Compound, Space group, Case, Method, Remark, Result, measured
HfPd4PtAu4 intermetallic, Cmmm, (010) face, r2SCAN, -, vacuum work function 5.24 eV, -
millerite (NiS), R3m, -, r2SCAN, -, maximum local magnetic moment 0.64 Bohr magnetons; magnetization 0.00 T; spin polarization ratio at the Fermi energy (absolute value) 0.00 %; ferromagnetic stabilization energy relative to the lowest competing magnetic order -7 meV per magnetic atom, "NiS (phase not stated): ordered moment = 1.7 μB (for Ni, antiferromagnetic phase, absolute moment)"
bismuth pyrotitanate (Bi2Ti2O7), P212121, -, r2SCAN, -, ρ 7.27 g cm⁻³; E_compound − E_competing phases 19 meV atom⁻¹; E_coh per atom 5.49 eV atom⁻¹, -
LiZr2TaC2S2, P63mc, -, r2SCAN, -, magnetic moment 0.00 Bohr magnetons per atom, -
Co4Si, P-1, -, r2SCAN, -, computed band gap 0.00 eV, -
CsRbV2F6, P63/mmc, -, r²SCAN+U, -, mean atomic volume 16.8 Å^3/atom, -
calcium silver oxide (CaAg6O8), Pm-3, -, r2SCAN, the crystal is unstable, reaction energy for O2 evolution -0.19 eV per molecule, -
cubic barium zirconate, Pm-3m, -, r2SCAN, -, elongation of the Wulff polyhedron 1; flatness of the equilibrium crystal shape 1; fractional area of the dominant set of symmetry-equivalent faces on the Wulff polyhedron 48 %; mean specific surface energy of the Wulff polyhedron 1.28 J/m^2; E_f of a 5 nm nanoparticle -3.445 eV atom⁻¹; sphericity of the Wulff shape 0.95, -
olivine-type CaYGaO4, -, -, "a hybrid's calculation of manganese's light (HSE06 ΔSCF on r²SCAN+U's structure, scaled to measurement)", -, Mn²⁺ emission energy 1.76 eV, -
manganese iron silicide (MnFe4Si3), Im-3m, (211) face, r2SCAN, -, vacuum work function 4.52 eV, -
barium ruthenium oxide (Ba12Ru3O17), Immm, "(001) face, slab: large", RPBE, -, hydrogen adsorption energy calculated with the RPBE functional -0.17 eV; CO adsorption energy (RPBE) -0.81 eV; RPBE-calculated ΔE_ads(H) − ΔE_ads(CO) 0.63 eV, -
CuMg8Zn6AlTe16, I-42m, Li_Mg center, "the study of a defect (r²SCAN, along one configuration coordinate)", -, RT width of the acceptor PL band 0.23 eV; total Huang-Rhys (HR) factor of the defect centre 6.0, -